Simulation summary

Task: estimate the DFT (LDA) result for an ultrathin sheet of NbSSe (bilayer, parallel stacking, Se over S).
Answer: density of electronic states g(E) within roughly 0.2 eV on either side of the Fermi level 0.903 states/eV per atom

Q: What does DFT-r2SCAN give for In2GaAlAs4 (space group No. 115)?
A: The D_calc is 5.095 g/cc, the nearest-neighbor distance averaged over all atoms is 2.515 Å, the a-axis lattice constant is 4.158 Å, the lattice parameter c is 11.80 Å and the mean nearest-neighbour (NN) distance of arsenic for a coordination number of 4 is 2.551 Å.

Q: What does DFT-PBEsol give for HfMoV2O8 (space group C222) (1 + 1 superlattice)?
A: The magnetic moment per atom is 0.3 Bohr magnetons per atom.

Task: estimate the PET-MAD-S 1.6 (machine-learned potential) result for SnPbSSe (space group No. 156) (m/n superlattice, m = 4, n = 4).
Answer: average volume per atom 28 Å^3/atom

Task: estimate the WC result for an ultrathin sheet of SnBiSbTe4 (bilayer, parallel stacking, Te over Bi) (remark: doubtful).
Answer: electron affinity 4.4 eV

Q: What does rSCAN give for CoPdNi2Ge2Si2 (space group No. 25) (m/n superlattice, m = 1, n = 1)?
A: The density of electronic states g(E) within roughly 0.4 eV on either side of the Fermi level is 0.228 states/eV per atom.

Q: What does DFT-PBE give for HfZrAlAsTe2 (space group No. 115) (m/n superlattice, m = 2, n = 2)?
A: The D_calc is 7.935 g/cc, the nearest-neighbor distance averaged over all atoms is 2.861 Å, the a-axis lattice constant is 3.855 Å, the lattice parameter c is 17.66 Å, the mean nearest-neighbour (NN) distance of zirconium for a coordination number of 8 is 2.937 Å and the mean nearest-neighbour (NN) distance of hafnium for a coordination number of 8 is 2.922 Å.

Task: estimate the rSCAN result for PtNiSi (space group F-43m).
Answer: calculated band gap Eg 0.0 eV
Measurements on PtNiSi (P-62m) find a band gap of 0 eV (metallic, no gap).

Task: estimate the DFT-PBE result for InGaAsP (space group Pmm2) (1 + 1 superlattice).
Answer: D_calc 4.821 g/cc, nearest-neighbor distance averaged over all atoms 2.486 Å, a-axis lattice constant 4.111 Å, b 4.138 Å, lattice parameter c 5.880 Å and mean nearest-neighbour (NN) distance of gallium for a coordination number of 4 2.467 Å

Task: estimate the DFT-r2SCAN result for SnSb (space group P6/mmm) (3 + 3 superlattice).
Answer: calculated band gap Eg 0.0 eV
In experiments on SnSb (phase not stated), the band gap is 0 eV (a metal, no gap).

Q: What does r2SCAN+rVV10 give for an ultrathin sheet of Bi2Te2S (bilayer, parallel stacking, Te over S)?
A: The VBM depth below vacuum is 5.4 eV.

Task: estimate the DFT-PBE result for Au3CuSn4 (space group No. 10).
Answer: ΔEf -0.1 eV/atom

Task: estimate the DFT-PBEsol result for a sheet of WS2 (two layers, turned 180°, S over W).
Answer: electron affinity 4.0 eV

Q: What does PBE+D3(BJ) give for an ultrathin sheet of Bi2SeTe2 (remark: doubtful)?
A: The electron affinity is 4.7 eV.

Q: What does PET-OMat-S (machine-learned potential) give for Sc2InGaAl2N6 (space group No. 99) (m/n superlattice, m = 2, n = 2)?
A: The ΔEf is -0.9 eV/atom.

Task: estimate the DFT-r2SCAN result for K2SeBr3Cl3 (space group No. 160) (m/n superlattice, m = 1, n = 1) (remark: doubtful).
Answer: electron effective mass 0.45 m0

Q: What does DFT-PBE give for CoNiGe4 (space group P4/mmm)?
A: The D_calc is 7.306 g/cc, the nearest-neighbor distance averaged over all atoms is 2.462 Å, the a-axis lattice constant is 4.038 Å, the lattice parameter c is 5.688 Å and the mean nearest-neighbour (NN) distance of germanium for a coordination number of 10 is 2.699 Å.

Q: What does DFT-PBEsol give for hexagonal delafossite CuScO2?
A: The electron effective mass is 1.02 m0.

Task: estimate the DFT-PBE result for PdPtNi2Zn4 (space group No. 47) (m/n superlattice, m = 1, n = 1).
Answer: D_calc 10.58 g/cc, nearest-neighbor distance averaged over all atoms 2.585 Å, a-axis lattice constant 2.824 Å, b 3.369 Å, lattice parameter c 11.22 Å and mean nearest-neighbour (NN) distance of palladium for a coordination number of 12 2.709 Å

Task: estimate the DFT-HSE06 result for SnGeTeSe (space group No. 8) (m/n superlattice, m = 2, n = 2).
Answer: calculated band gap Eg 0.4 eV

Task: estimate the PBE+SOC result for AlGaNP (space group No. 6) (m/n superlattice, m = 1, n = 1).
Answer: density of electronic states g(E) within roughly 0.4 eV on either side of the Fermi level 0.070 states/eV per atom

Task: estimate the AM05 result for TaInSe2 (space group No. 187).
Answer: density of electronic states g(E) within roughly 0.4 eV on either side of the Fermi level 0.409 states/eV per atom

Task: estimate the DFT-HSE06 result for an ultrathin sheet of C (untwisted bilayer, C facing a hollow of the other layer) (remark: doubtful).
Answer: vacuum work function 4.3 eV

Q: What does PBE+D3 give for AlGaNAs (space group Pmm2) (remark: doubtful: it includes the strain energy of another functional's geometry)?
A: The ΔEf is -0.4 eV/atom.

Task: estimate the PBEsol+D3(BJ) result for an ultrathin sheet of InSbTe3 (remark: doubtful).
Answer: VBM depth below vacuum 4.8 eV

Task: estimate the DFT-PBEsol result for CoPd2Ni2 (space group No. 160).
Answer: magnetic moment per atom 0.7 Bohr magnetons per atom

Task: estimate the PET-MAD-S 1.6 (machine-learned potential) result for TaNbW2Ge2Si6 (space group No. 7) (m/n superlattice, m = 2, n = 2).
Answer: Voigt–Reuss–Hill shear modulus 147.1 GPa, Hill-averaged Young's modulus 341.8 GPa, Poisson's ratio νH in the Hill approximation 0.162, aggregate compressional wave velocity VP 6.278 km s⁻¹, vt (polycrystal) 3.988 km s⁻¹ and Debye characteristic temperature from elastic data 538.0 K

Q: What does DFT (LDA) give for a sheet of GeSe2 (two layers, parallel, Se over a deeper Se)?
A: The density of electronic states g(E) within roughly 0.2 eV on either side of the Fermi level is 0.278 states/eV per atom.

Q: What does DFT-PBE give for Ga2AlInAs2Sb2 (space group No. 6) (m/n superlattice, m = 2, n = 2) (remark: doubtful: it includes the strain energy of another functional's geometry)?
A: The ΔEf is -0.2 eV/atom.

Q: What does DFT-PBEsol give for Cs2Sn2IBr4Cl (space group No. 123) (m/n superlattice, m = 1, n = 1) (remark: doubtful: the gap is so narrow that the bands may be inverted)?
A: The directionally averaged hole effective mass (harmonic mean) is 0.031 m0.

Task: estimate the DFT (LDA) result for Cs4PdPtC4 (space group No. 164) (m/n superlattice, m = 2, n = 2).
Answer: calculated band gap Eg 1.4 eV

Q: What does DFT-PBEsol give for ordered InP0.5Sb0.5 (space group No. 115)?
A: The average volume per atom is 30 Å^3/atom.